Calculated properties

Within PBEsol, Cs2PdF6 in P-3m1 (at 5 GPa) is found to have a volume of 15.9 Å³/atom. Experiment gives Cs2PdF6 (Fm-3m) at ambient pressure a volume of 20.25 Å³/atom (diffraction). Within PBEsol, HfLi2N2 in P-3m1, trigonal is found to have a volume of 9.7 Å³/atom. Within optPBE-vdW, SnAuPr in P63mc, hexagonal is found to have a volume of 25.9 Å³/atom. Within PET-MAD-S 1.6+D3(BJ) (machine-learned potential), ordered Hg0.25Zn0.75S0.75Te0.25 in R3m, rhombohedral (uniaxial [1-100] strain of -1.6%) is found to have a volume of 22.4 Å³/atom. Within PET-OMAD-S+D3(BJ) (machine-learned potential), ordered Ba0.25Sr0.25Ca0.5S in Cmmm, orthorhombic is found to have a volume of 25.1 Å³/atom. ZnIn3PTe4 in P1 was studied in PET-OMat-S+D3(BJ) (machine-learned potential), where its volume equals 31.1 Å³/atom. Within HSE03+SOC, ordered Sc2Se1.5S0.5Te in C2, monoclinic ((010) biaxial strain, ε = +2%) is found to have a volume of 27.2 Å³/atom. Within LDA, CdSiP2 chalcopyrite ((100) biaxial strain, ε = +2%) is found to have a volume of 20.9 Å³/atom.